Calculated properties

Compound & Symmetry & Case & Method & Remark & Result & measured \\
\hline
Pb5C4Ge & I-4 & - & GGA-PBEsol & - & computed band-gap energy 0.00 eV & - \\
monoclinic Sr$_2$YAlAg$_2$Se$_6$ & Cm & - & GGA-PBEsol & without LO-TO splitting & highest phonon wavenumber at q = 0 (without LO–TO splitting) 272 cm-1 & - \\
tetragonal Ba$_2$IrZnN & P4/mmm & -1% uniaxial strain along [110] & HISS & without LO-TO splitting & highest phonon wavenumber at q = 0 (without LO–TO splitting) 812 cm-1 & - \\
orthorhombic Li$_2$SiSe$_3$ & Imm2 & - & r2SCAN-L & doubtful: it includes the strain energy of another functional's geometry & E$_f$ -0.93 eV per atom & - \\
cubic YPd$_4$Ag & F$\bar{4}$3m & - & vdW-DF3-opt1 & - & E$_f$ -0.55 eV per atom & - \\
In3Al2N2P3 & R3m & -1.2% uniaxial strain along [1-100] & r²SCAN & without LO-TO splitting & highest phonon wavenumber at q = 0 (without LO–TO splitting) 707 cm-1 & - \\
rhombohedral RaGa$_2$Br$_6$ & R3 & - & r2SCAN+D3(BJ) & - & unit-cell edge length a 7.189 Å; c lattice constant 22.30 Å; calculated density 4.216 g/cm3; average nearest-neighbor distance 2.499 Å & - \\
trigonal rubidium hexachlorostannate(IV) & P$\bar{3}$m1 & - & PET-MAD-S 1.6 (machine-learned potential) & - & E$_f$ -1.74 eV per atom & Rb2SnCl6 (Fm-3m): formation enthalpy -1529 kJ/mol (powder, 298 K, solution calorimetry) \\
cubic AgInC$_4$N$_4$ & P$\bar{4}$3m & at 3 GPa & GGA-PBEsol & - & computed band-gap energy 4.00 eV & - \\
tetragonal SrNb$_2$Si$_2$C & P4/mmm & - & SOGGA11 & - & near-Fermi-level density of states (DOS, window half-width ≈ 0.2 eV) 0.498 states/eV per atom; arithmetic mean of the Voigt and Reuss shear moduli 72.67 GPa; aggregate Young's modulus Y (VRH) 179.8 GPa; elastic stiffness c11 262.2 GPa; elastic stiffness c12 87.32 GPa; elastic stiffness c13 49.29 GPa & - \\
spinel MgV$_2$O$_4$ & - & - & MACE-MPA-0 (machine-learned potential) & not the ground state & cell volume per atom 11.4 Å3/atom & volume 10.66 Å³/atom (diffraction) \\
Mg2Pd2Al & Immm & - & GGA-PBEsol & - & intrinsic resistivity at 300 K 9.3 μΩ cm & - \\
orthorhombic La$_2$PtCu & Amm2 & - & MACE-MPA-0 (machine-learned potential) & - & E$_f$ -0.70 eV per atom & - \\
rhombohedral BaB$_2$PbO$_6$ & R$\bar{3}$ & +3% biaxial strain in the (10-10) plane, other dimensions held & GGA-PBEsol & - & strain-induced change in total energy 14.43 meV/atom; half-trace of the in-plane stress tensor (compression negative) 5.227 GPa & - \\
tetragonal CoNiAl$_2$ & P4/mmm & - & r²SCAN & - & calculated density 6.111 g/cm3; average nearest-neighbor distance 2.474 Å; unit-cell edge length a 4.012 Å; c lattice constant 2.897 Å; mean Al-site bond distance (CN = 8) 2.474 Å & - \\
tetragonal TiFeCoSi & I$\bar{4}$m2 & - & r²SCAN & - & unit-cell edge length a 4.018 Å; c lattice constant 5.676 Å; calculated density 6.913 g/cm3; average nearest-neighbor distance 2.459 Å; average distance from Ti to its 8 nearest neighbors 2.460 Å & - \\